r²SCAN gives HfTi2VO8 [C222] a net spin moment of 0.08 Bohr magnetons per atom.
LDA predicts that the Cr-Zn compound CrZn3 [I4/mmm, tetragonal] (spins ferromagnetic) has a net spin moment of 0.58 Bohr magnetons per atom.
r2SCAN+rVV10 predicts that the Ta-Co-Al compound Ta2CoAl4 [Cm, monoclinic] has a net spin moment of 0.22 Bohr magnetons per atom.
SOGGA11 predicts that the Cr-Al compound CrAl3 [I4/mmm, tetragonal] (-1% uniaxial strain along [001]) (remark: not the ground state) has a net spin moment of 0.45 Bohr magnetons per atom.
MN15 predicts that β-Mn2V2O7 [C2/m] (-1.6% biaxial strain in the (001) plane) has a net spin moment of 0.91 Bohr magnetons per atom.
PBEsol+SOC gives lithium iron fluoride (LiFeF6) [R-3, rhombohedral] a net spin moment of 0.37 Bohr magnetons per atom.
BLYP+U gives NpCuPO [P4/nmm] a net spin moment of 0.82 Bohr magnetons per atom.
r²SCAN gives Gd2Ni8SiGe [Immm] a net spin moment of 1.18 Bohr magnetons per atom.
PBEsol predicts that MnAu2Ga [Fm-3m] has a net spin moment of 0.97 Bohr magnetons per atom.
PBEsol+SOC gives the Cr-Ni-Al compound CrNi6Al [P4/mmm, tetragonal] (on the lattice of CrNi6Sn) a net spin moment of 0.15 Bohr magnetons per atom.
PBEsol+SOC predicts that cobalt copper oxide (CoCuO4) [Cmmm, orthorhombic] has a net spin moment of 0.34 Bohr magnetons per atom.
PBEsol predicts that hafnium titanium chromium nitride (HfTi2Cr2N5) [R-3m, rhombohedral] (remark: not the ground state) has a net spin moment of 0.38 Bohr magnetons per atom.
PBEsol gives chromium zirconium niobium nitride (CrZr2NbN4) [I-4m2, tetragonal] a net spin moment of 0.36 Bohr magnetons per atom.
PBEsol gives the Eu-Pt compound EuPt [Cmcm, orthorhombic] a net spin moment of 3.40 Bohr magnetons per atom.
r²SCAN predicts that the Fe-Pt-Pd-Ni compound Fe3PtPdNi7 [Pmmm, orthorhombic] has a net spin moment of 1.28 Bohr magnetons per atom.
AM05 predicts that the Co-Al compound Co7Al [Fm-3m, cubic] has a net spin moment of 1.32 Bohr magnetons per atom.
BLYP predicts that the Fe-Co-Mn compound Fe2CoMn3 [P2/m, monoclinic] (at 8 GPa) has a net spin moment of 0.00 Bohr magnetons per atom.
rSCAN gives V4SeTe7 [P3m1, trigonal] a net spin moment of 0.33 Bohr magnetons per atom.
Measurements on unstrained FePt (P4/mmm) find a net moment of 1.7 μB/atom. LDA predicts that L10 FePt [P4/mmm] (+4.5% shear strain between [110] and [001]) has a net spin moment of 1.54 Bohr magnetons per atom.
HSEsol gives scandium chromium germanide (ScCr2Ge2) [I4/mmm, tetragonal] (-1% biaxial strain in the (001) plane) a net spin moment of 0.00 Bohr magnetons per atom.
MVS predicts that D03 trimanganese silicide (-0.5% biaxial strain in the (001) plane) has a net spin moment of 1.75 Bohr magnetons per atom.
LDA gives vanadium aluminum oxide (VAlO3) [P6_3/mmc, hexagonal] (spins 90° spiral) a net spin moment of 0.00 Bohr magnetons per atom.
HSE06 gives VW2Se4Te2 [P3m1, trigonal] (on the lattice of TaW2Se4Te2) a net spin moment of 0.11 Bohr magnetons per atom.
PBEsol predicts that the Ru-Ag-Co compound RuAg3Co2 [P3m1, trigonal] (on the lattice of RuNi3Co2) has a net spin moment of 0.39 Bohr magnetons per atom.
r²SCAN predicts that titanium niobium oxide (TiNbO4) [I-4m2, tetragonal] (on the lattice of HfNbO4) has a net spin moment of 0.13 Bohr magnetons per atom.
PBEsol predicts that iron cobalt boride (FeCoB2) [Amm2, orthorhombic] has a net spin moment of 0.16 Bohr magnetons per atom.
PBEsol predicts that EuAgTeF [P4/nmm, tetragonal] (+1.5% uniaxial strain along [110]) has a net spin moment of 1.75 Bohr magnetons per atom.
r2SCAN+SOC predicts that barium titanium ruthenium oxide (Ba4TiRu3O12) [R-3m, rhombohedral] has a net spin moment of 0.20 Bohr magnetons per atom.
optB88-vdW gives TiAgF6 [P-1] a net spin moment of 0.12 Bohr magnetons per atom.
r²SCAN predicts that the Ti-V-Al compound TiVAl [I4mm, tetragonal] has a net spin moment of 0.60 Bohr magnetons per atom.
r2SCAN+SOC gives Fe2CrCSn [P4/mmm, tetragonal] a net spin moment of 1.29 Bohr magnetons per atom.
LDA predicts that Ta2CrGe3C6 [P3m1, trigonal] (on the lattice of Ta2TiGe3C6) has a net spin moment of 0.15 Bohr magnetons per atom.